When Co₂IrMo in Amm2 is calculated with TASK (remark: doubtful), the calculated energy band gap is 0.00 eV.
When Zr₃Hf₃Ge₂N in P31m (1/1 superlattice) is calculated with r2SCAN, the density is 8.905 g/cm3, the average nearest-neighbour interatomic distance is 2.400 Å, the cell parameter a is 6.204 Å, the c-axis lattice parameter is 5.417 Å, the avg. distance from Zr to its 3 NNs is 2.549 Å and the avg. distance from Hf to its 3 NNs is 2.511 Å.
We ran PBEsol on lanthanum(III) selenide in P2₁/m and found that its photon energy at which the absorption coefficient reaches 10 μm⁻¹ is 2.236 eV, its optical reflectance for 589 nm light is 31.71 %, its n(589 nm) is 3.547, its absorption index k at 589 nm is 0.320, its n(193 nm) is 1.715 and its absorption index k at 193 nm is 2.307.
When Ti₂ON in P4/mmm is calculated with rMS-RPBEl, the formation energy is -1.89 eV/atom.
We ran TM on δ-Ni₃Ta (remark: doubtful: it includes the strain energy of another functional's geometry) and found that its formation energy is -0.34 eV/atom.
When Ag₂TiHf in P2₁/m (2/2 superlattice) is calculated with PBEsol, the volume is 17.9 Å3/atom.
We ran PBEsol on CuNiNa₂As₂ in P6̄m2 and found that its K_0 is 49 GPa.
When IrCoLiSi in F4̄3m (1/1 superlattice) is calculated with PBEsol, the calculated energy band gap is 0.00 eV.
We ran EV93 on Bi₄Co₂YLa in P4/nmm (2/2 superlattice) and found that its net magnetization is 0.23 μ_B/atom.
We ran r2SCAN on Co₂TeSeS₂ in Pm (1/1 superlattice) (remark: doubtful: the cells may be in different spin or electronic states, so their differences needn't come from the stated change) and found that its density of states within about 0.4 eV of the Fermi energy is 0.690 states/eV per atom.
When CdI2-type platinum dioxide is calculated with LDA, the calculated energy band gap is 1.25 eV. In experiments on PtO2 (P-3m1), the band gap is 1.3 eV (film, optical).
We ran SG4 on GaAlAg₂Pd₄ in Pmmm (2/2 superlattice) and found that its density of states within about 0.4 eV of the Fermi energy is 0.300 states/eV per atom.
When MgCo2Zn3SnSi in P3m1 (2 + 2 superlattice) is calculated with MACE-MPA-0 (machine-learned potential), the volume is 15.1 Å3/atom.
When CuIr₄Fe₃ in P4/mmm is calculated with PBEsol (remark: not the ground state), the formation energy is 0.02 eV/atom.
When Al₃PtCo₂ in P4/mmm is calculated with r2SCAN, the volume is 12.3 Å3/atom.
When rock-salt MgSe in Fm-3m is calculated with PBEsol, the density is 4.243 g/cm3, the average nearest-neighbour interatomic distance is 2.724 Å, the cell parameter a is 5.448 Å and the avg. distance from Mg to its 6 NNs is 2.724 Å. When it is measured, the density is 4.2 g/cm³ (rock salt) and a = 5.45 Å (rock-salt, 298 K).
When B19 AuTi in Pmma is calculated with HSE06 (remark: doubtful), the isotropic shear modulus μ (Hill approximation) is 57.47 GPa, the Hill-averaged Young's modulus is 152.0 GPa, the Voigt-Reuss-Hill Poisson ratio ν_VRH is 0.323, the polycrystalline longitudinal sound velocity is 4.276 km/s, the transverse wave speed c_T in a polycrystalline solid is 2.187 km/s and the Debye characteristic temperature from elastic data is 284.1 K.
We ran PBEsol on Cu₅RhMo₂ in Amm2 and found that its density of states within about 0.4 eV of the Fermi energy is 0.837 states/eV per atom.
We ran PBEsol on IrFe₃ in P6₃/mmc and found that its formation energy is -0.08 eV/atom.
We ran r2SCAN on Zr₂SrBaAs₄ in P6̄m2 (1/1 superlattice) and found that its density of states within about 0.4 eV of the Fermi energy is 0.169 states/eV per atom.
When CoIrGe in P4/nmm is calculated with r2SCAN, the volume is 13.4 Å3/atom.
When Hf₂B in R3̄m is calculated with PBEsol, the formation energy is -0.52 eV/atom.
When SnPt₅ in Cmmm is calculated with r2SCAN, the volume is 15.9 Å3/atom.
When In₂SeS in P4/nmm (4/4 superlattice) is calculated with HSE12s (remark: doubtful: the k-mesh, or the interpolation on it, may be too coarse), the density of states within about 0.4 eV of the Fermi energy is 0.357 states/eV per atom.
When IrSeF in P3m1 is calculated with r2SCAN, the calculated energy band gap is 1.51 eV.
When Pt₂CoFe₃ in P2/m is calculated with vdW-DF2, the density of states within about 0.4 eV of the Fermi energy is 0.885 states/eV per atom, the spin polarization near E_F is -19.58 % and the maximum site-projected spin moment is 2.680 μ_B.
We ran HSE06 on InZnAsSe in R3m and found that its density is 5.333 g/cm3, its average nearest-neighbour interatomic distance is 2.508 Å, its cell parameter a is 4.201 Å, its c-axis lattice parameter is 20.41 Å and its avg. distance from Se to its 4 NNs is 2.583 Å.
We ran r2SCAN on SrAsH in R3m and found that its formation energy is -0.88 eV/atom.
We ran r2SCAN on 3R-silver aluminate and found that its volume is 11.0 Å3/atom. Experiment gives AgAlO2 (P63/mmc) a volume of 11.09 Å³/atom (diffraction).
When Pd₄TeS in P3̄m1 (2/2 superlattice) is calculated with PET-MAD-S 1.6 (machine-learned potential), the isotropic shear modulus μ (Hill approximation) is 17.32 GPa, the Hill-averaged Young's modulus is 49.74 GPa, the Voigt-Reuss-Hill Poisson ratio ν_VRH is 0.436, the polycrystalline longitudinal sound velocity is 4.088 km/s, the transverse wave speed c_T in a polycrystalline solid is 1.381 km/s and the Debye characteristic temperature from elastic data is 179.0 K.
When Pt₂B in Pnnm is calculated with HSE06, the density of states within about 0.4 eV of the Fermi energy is 0.190 states/eV per atom and the highest zone-center phonon frequency of the computed cell is 603.2 cm^-1.
When MnRhCoGa in F-43m is calculated with r2SCAN, the net magnetization is 1.14 μ_B/atom. Experiment gives MnRhCoGa (alloy, Fm-3m) a saturation moment per atom of 0.8475 μB (5 K, SQUID magnetometry).